DFT results

PET-OMAD-S (machine-learned potential) predicts that the (010) surface of Al2GaP2As in Imm2 (5.9 Å film) has a γ_surf of 1.05 J/m^2.
SCAN predicts that a neutral Mg-on-Zn antisite (site 1 of 3) in Mg2CdZn3S6 in P3m1 (36-atom cell) has a calculated maximum bandgap in the neighbourhood of the Fermi energy of 2.492 eV and a calculated energy of the lowest unoccupied state relative to the highest occupied state of 2.492 eV.
PBE gives the (010) surface of Y2ScInN4 in C2/m (5.0 Å film) an electron affinity (EA) of 2.83 eV.
PBEsol gives Zr2InC MAX phase (10-10) in P6_3/mmc (11.5 Å thick) a γ_surf of 2.38 J/m^2.
r2SCAN+D3(BJ)-ATM predicts that a neutral vacant Ti site in tetragonal perovskite BaTiO3 (40-atom simulation cell, with respect to the elemental phases) has an E_form of 15.77 eV.
MS2 predicts that Cd2AsI (11-20) in R3m (4.5 Å thick) has a VBM depth below vacuum of 5.64 eV.
PBE predicts that InBNP (11-20) in P3m1 (10.1 Å thick) has an average distance from each atom to its closest neighbor of 1.778 Å, a slab thickness between the outermost nuclei of 8.663 Å and a minimum interatomic distance of 1.391 Å.
Experiment gives BaZn2As2 (I4/mmm) a band gap of 0.23 eV (tetragonal ThCr2Si2-type (beta), ceramic, four-probe dc conductivity). r2SCAN gives tetragonal BaZn2As2 a calculated electronic band gap of 0.00 eV.
PBE predicts that Si substituting for Ga (site 3 of 3) in Ga3AlAs2Bi2 in Pm (8.33% Si) has a density of states N(E) averaged over approximately EF ± 0.4 eV of 0.155 states/eV per atom.
PBEsol predicts that a 2D sheet of Zr4Se4TeS3 has an average distance from each atom to its closest neighbor of 2.611 Å, a thickness t measured between outermost atomic centres of 3.510 Å, an a-axis lattice constant of 7.434 Å, an average distance d_avg from Te to the 3 nearest atoms of 2.895 Å and an average distance d_avg from S to the 3 nearest atoms of 2.541 Å.
In the lab, bulk Sb2S3 (Pnma) shows a smallest direct gap of 1.72 eV (single crystal, optical absorption). HSE06@PBE gives a 2D sheet of Sb2S3 in C2/m (layer count 2) a calculated minimum direct band gap of 1.682 eV.
PBEsol gives the (010) surface of Sn2Sb2Te5 in Cm (6.2 Å film) an electron affinity (EA) of 3.76 eV.
TPSS gives the (010) surface of Sn3SeTe2 in C2/m (13.1 Å film) a VBM depth below vacuum of 4.46 eV.
HSE06 gives a neutral vacant Hf site (site 1 of 2) in Hf3ZrO8 in I-42m (24-site supercell) a calculated maximum bandgap in the neighbourhood of the Fermi energy of 5.114 eV and a calculated energy of the lowest unoccupied state relative to the highest occupied state of 5.114 eV.
vdW-DF-cx gives WMoSi4 in Cmmm a density of states N(E) averaged over approximately EF ± 0.2 eV of 0.079 states/eV per atom.
PBEsol predicts that TiSiO4 (010) in Cmmm (12.6 Å thick) has a γ_surf of 1.05 J/m^2.